formula; space group; system; method; remark; total (electronic + ionic) dielectric constant; observed
K2AuAs; Cmcm; under biaxial strain of -2% in the (001) plane; PBEsol; doubtful; 13.2; -
ScAl3O6; P-3m1; at 8 GPa; PBE; -; 13.8; -
LuGaO3; P3m1; (0001)-plane biaxial strain: -3.6%, cell clamped out of plane; PBEsol; -; 12.5; -
CsHgAs3O6; R3; -; PBEsol; -; 12.9; -
KAuS; Cmcm; -0.8% [001] uniaxial strain; PBEsol; -; 10.0; -
K5CuSb2; R-3m; -2.4% biaxial strain in the (0001) plane; PBEsol; doubtful; 13.5; -
CaCdSi2O6; C2/c; on the lattice of CaZnSi2O6; LDA; -; 8.2; -
WMoS4; Pm; (001)-plane biaxial strain: +1%, cell clamped out of plane; PBE+D3(BJ); -; 12.6; -
silicon dioxide (SiO2); Cc; -; PBE; -; 3.9; SiO2 (phase not stated): static permittivity = 4 (298 K)
In2GaAlO6; R3; -; PBEsol; -; 13.8; -
gallium(III) phosphide (GaP); R-3m; under biaxial strain of -1% in the (11-20) plane; PBEsol; doubtful; 13.6; unstrained GaP (F-43m): static permittivity = 11 (298 K)
orthorhombic strontium hydride; -; under biaxial strain of -3.6% in the (001) plane; PBE; -; 9.8; -
Cs2HfF6; Fm-3m; at 5 GPa; PBEsol; -; 5.5; -
MgCdSSe; P3m1; (10-10)-plane biaxial strain: -2.4%, cell clamped out of plane; PBE; -; 8.3; -
Mg4S2SeTe; P3m1; under biaxial strain of -1.5% in the (0001) plane; PBE; doubtful; 7.4; -
AlInN2; R-3m; -; LDA; -; 27.2; -
B1 strontium telluride; -; -; PBE; -; 11.9; -
hexagonal yttria; P-3m1; -; LDA; -; 17.8; Y2O3 (Ia-3): static permittivity = 15 (gate dielectric)
3R-tungsten disulphide; R3m; under biaxial strain of -1.5% in the (0001) plane; PBE+D3(BJ); -; 11.7; -
MgZnS2; R3m; -; PBEsol; -; 8.0; -
fluorite-type barium chloride; -; +0.75% [001] uniaxial strain; PBE; -; 8.4; unstrained BaCl2 (Pnma): static permittivity = 11.4 (293 K, anhydrous)
cubic perovskite CsCdF3; Pm-3m; -; LDA; -; 9.7; -
GaAl3N4; P3m1; -0.8% [0001] uniaxial strain; PBEsol; -; 9.0; -
titania (TiO2); Pnma; -; r2SCAN; -; 12.6; TiO2 (rutile, P42/mnm): static permittivity = 85 (ceramic)
MgZnO2; R-3m; under biaxial strain of -1.2% in the (0001) plane; PBEsol; -; 15.1; -
rock-salt magnesium telluride; -; -; PBEsol; -; 22.4; MgTe (β, wurtzite, P63mc): static permittivity = 6.1
Li5AgO2S; P4/mmm; -; PBEsol; -; 8.7; -
MgIn2HfO6; P-3m1; +1.5% uniaxial strain along [11-20]; r2SCAN; -; 19.4; -
hexagonal lanthanum oxysulfide; P-3m1; -; PBEsol; -; 16.3; -
Ba2H3NO6; P-62m; (0001)-plane biaxial strain: +3.6%, cell clamped out of plane; PBEsol; -; 13.0; -
rock-salt silver(I) chloride; -; +1.5% uniaxial deformation along [110], cell otherwise fixed; PBEsol; -; 13.0; unstrained AgCl (Fm-3m): static permittivity = 11.15 (295 K)
sodium nitrite (NaNO2); Imm2; [001], [100] shear strain component = +3%; PBEsol; -; 5.0; unstrained NaNO2 (Imm2): static permittivity = 8 (298 K, at 1 kHz)